Computed values

* rhombohedral GaAlAsSb in R3m, +0.8% biaxial strain parallel to (0001): PBEsol E_strain 1.214 meV atom⁻¹, ⟨σ∥⟩ (tension positive) 0.971 GPa
* LaSbO4 in Cmc21: SevenNet-0 (machine-learned potential) atomic volume 14.1 Å3/atom
* tetragonal tantalum(IV) oxide (TaO₂) in I4₁/amd: PBEsol density of states N(E) averaged over approximately EF ± 0.2 eV 0.225 states/eV per atom
* trigonal MgZn₂O₃ in P3m1: HSE06@PBE calculated smallest direct gap 3.089 eV; vs experiment: MgZn2O3 (alloy, P63mc): band gap 3.99 eV (film, optical transmission)